Computed values

Ta2Mo2SeTe7 (space group Pm); r2SCAN+SOC; calculated energy band gap 0.00 eV
α-Sn (space group Fd-3m, No. 227), (001)-plane biaxial strain: +0.75%; LDA; V/N 34.6 Å³/atom; vs experiment: unstrained Sn (Fd-3m): volume = 34.19 Å³/atom (diffraction)
ordered NiGe<sub>0.25</sub>Si<sub>0.75</sub> (space group R3, No. 146), (0001)-plane biaxial strain: +2.4%; LDA; calculated energy band gap 0.00 eV
Pb<sub>7</sub>C<sub>3</sub>Ge<sub>4</sub> (space group R3m, No. 160); vdW-DF-C09; V/N 26.5 Å³/atom
Ga<sub>2</sub>AlSbAs<sub>2</sub> (space group Cm, No. 8), (001) plane strained biaxially by +2%, remaining dimensions unchanged; r2SCAN; effective mass of electrons 0.05 m_e
ordered HfGe<sub>0.5</sub>Si<sub>0.5</sub>O<sub>4</sub> (space group I-4, No. 82); LDA; effective mass of electrons 1.20 m_e
LaYAl<sub>2</sub>O<sub>6</sub> (space group Pm, No. 6); PBE; calculated energy band gap 2.24 eV
In<sub>3</sub>Ga<sub>3</sub>P<sub>5</sub>As (space group P3m1, No. 156); GFN1-xTB (tight binding); elastic modulus C<sub>44</sub> 20.88 GPa
1T-HfS<sub>2</sub>; HSE06; calculated energy band gap 1.66 eV; vs experiment: band gap = 1.96 eV (1T octahedral layered)
LiSbS<sub>2</sub> (space group C2/c, No. 15), (100)-plane biaxial strain: +1%; PBEsol; calculated energy band gap 0.00 eV
Zr2CSn MAX phase (space group P63/mmc); PET-MAD-S 1.6 (machine-learned potential); V/N 18.2 Å³/atom
Ta2MnFe (space group P4/mmm); PET-OMat-S (machine-learned potential); lowest Γ-point phonon frequency excluding acoustic modes (imaginary reported as negative) 93.06 1/cm
SnSSe (space group C2/m), +1% uniaxial strain along [010]; PET-OMAD-S+D3(BJ) (machine-learned potential); V/N 22.5 Å³/atom
rosiaite (PbSb<sub>2</sub>O<sub>6</sub>), under 4.5 GPa; SevenNet-l3i5 (machine-learned potential); V/N 14.5 Å³/atom; vs experiment: PbSb2O6 (P-31m) at ambient pressure: volume = 14.54 Å³/atom (diffraction)
Cs<sub>2</sub>TiCl<sub>6</sub> (space group Fm-3m, No. 225), under 3 GPa; PBE (remark: without LO-TO splitting); top zone-centre optical mode 327 1/cm
SnC7 (space group Cm); PET-OMat-S (machine-learned potential); formation energy from the elements 0.69 eV atom⁻¹